Measurements on NbRh3 (Pm-3m) find a volume of 14.34 Å³/atom (diffraction). According to r2SCAN, NbRh3 (Pm-3m) has a volume of 14.4 Å³ per atom.
In experiments on unstrained Mg2Pb (Fm-3m), the volume is 26.38 Å³/atom (293 K, diffraction). According to PBE, antifluorite magnesium plumbide (+0.75% equibiaxial strain in (001)) has a volume of 27.8 Å³ per atom.
In the lab, KCl (Fm-3m) shows a band gap of 8.5 eV (NaCl type). According to GW (G0W0@PBE), rock-salt potassium chloride (Fm3̄m, No. 225) has a calculated smallest direct gap of 8.048 eV.
At the PBEsol level, rhombohedral LiSbSe₂ (R3̄m, No. 166) shows a bulk modulus of 43 GPa.
According to PBEsol, ThPt2Si2 (I4/mmm) has a density of states within about 0.2 eV of the Fermi level of 0.503 states/eV per atom.
As measured, Fe (Im-3m) has a saturation moment per atom of 2.2 μB (bcc). At the rev-vdW-DF2 level, bcc iron shows a net magnetic moment of 2.14 μB per atom.
According to MACE-MPA-0 (machine-learned potential), tetragonal Mn₂Cu₃Ni₃ (P4̄m2, No. 115) has a formation energy of -0.03 eV per atom.
At the SevenNet-0 (machine-learned potential) level, Sc3InN4 (C2/m) (-0.5% biaxial strain in the (001) plane) shows an energy relative to the unstrained cell of 0.660 meV/atom and a mean in-plane stress, positive in tension of -1.796 GPa.
In the lab, Ta (P-421m) shows a volume of 18.34 Å³/atom (diffraction). At the EAM (force field) level, β-tantalum (P4₂/mnm, No. 136) shows a volume of 18.2 Å³ per atom.
According to PBEsol, tetragonal Mg₄SeTe₃ (P4̄m2, No. 115) (under biaxial strain of +1.5% in the (100) plane, other dimensions fixed) (remark: without LO-TO splitting) has a highest zone-center phonon frequency of 283 cm⁻¹.
According to PBE+D3(BJ), rhombohedral GaSbSTe₂ (R3m, No. 160) (remark: without LO-TO splitting) has a highest zone-center phonon frequency of 233 cm⁻¹.
According to LDA, PbSnSe2 (R-3m) has a shear modulus (Hill average) of 35.70 GPa, a Young's modulus (Hill average) of 89.16 GPa, an elastic constant C11 of 104.2 GPa, an elastic constant C12 of 27.98 GPa, an elastic constant C13 of 44.95 GPa and an elastic constant C33 of 88.29 GPa.
At the vdW-DF level, Fe2Co2PtNi (Amm2) (+2% biaxial strain in the (001) plane) shows a density of states within about 0.4 eV of the Fermi level of 0.945 states/eV per atom, a spin polarisation near the Fermi level of -61.27 % and a largest spin moment on one atom of 2.817 μB.
Experiment gives Ga2AlN3 (alloy, P63mc) a band gap of 4.09 eV (film, photoluminescence peak). At the HSE06@PBE level, Ga2AlN3 (Imm2) shows a calculated band gap of 3.54 eV.
According to PBE, Ti6CN5 (C2/m) (+0.75% biaxial strain in the (100) plane) has a density of states within about 0.4 eV of the Fermi level of 0.379 states/eV per atom, an energy relative to the unstrained cell of 1.823 meV/atom and a mean in-plane stress, positive in tension of 4.090 GPa.
Experiment gives Zr3N4 (I-43d) a volume of 10.94 Å³/atom (diffraction). According to TPSS, cubic Zr₃N₄ (zirconium(IV) nitride) (Fd3̄m, No. 227) has a volume of 13.7 Å³ per atom.